r2SCAN+rVV10 run on K2Pu3S6 (C2/m) finished: average volume per atom = 28.7 A^3/atom
DFT-r2SCAN run on SnTcF6 (R-3) finished: average volume per atom = 16.2 A^3/atom
r2SCAN+rVV10 run on PNH2F2 (P2_1/c) finished: average volume per atom = 11.3 A^3/atom [experiment: volume = 12.36 Å³/atom (diffraction)]
DFT-r2SCAN run on SrLaAuSi3 (Fmmm) finished: average volume per atom = 22.9 A^3/atom
r2SCAN+U run on NaCu3Ru4O12 (Im-3) finished: average volume per atom = 10.1 A^3/atom [experiment: volume = 10.16 Å³/atom (diffraction)]
DFT-r2SCAN run on Ta2Mn2Ir2GaAl (P-4m2) finished: average volume per atom = 14.1 A^3/atom
DFT-r2SCAN run on Sr3Zn3Al2 (Cmcm) finished: average volume per atom = 26.0 A^3/atom
r2SCAN+U run on CuCdPdO4 (Imma) finished: average volume per atom = 12.1 A^3/atom
DFT-r2SCAN run on LaAgPb (P6_3mc) finished: average volume per atom = 27.6 A^3/atom
DFT-r2SCAN run on Cu2GeSe3 (copper germanium selenide) (P31m) finished: average volume per atom = 21.8 A^3/atom [experiment: Cu2GeSe3 (Cc): volume = 21.48 Å³/atom (293 K, diffraction)]
DFT-r2SCAN run on MnNiPdPt (Pmmm) finished: average volume per atom = 13.8 A^3/atom
r2SCAN+rVV10 run on LaSb2 (lanthanum diantimonide) (Cmce) finished: average volume per atom = 30.7 A^3/atom
r2SCAN+rVV10 run on C11H13NO (P2_1) finished: average volume per atom = 8.5 A^3/atom
r2SCAN+rVV10 run on C6H4Br2S3 (P2_1/c) finished: average volume per atom = 15.1 A^3/atom [experiment: volume = 15.50 Å³/atom (120 K, diffraction)]
DFT-r2SCAN run on MnRhCuGa (F-43m) finished: average volume per atom = 13.4 A^3/atom
r2SCAN+U+rVV10 run on NiSnF4 (C2) finished: average volume per atom = 13.8 A^3/atom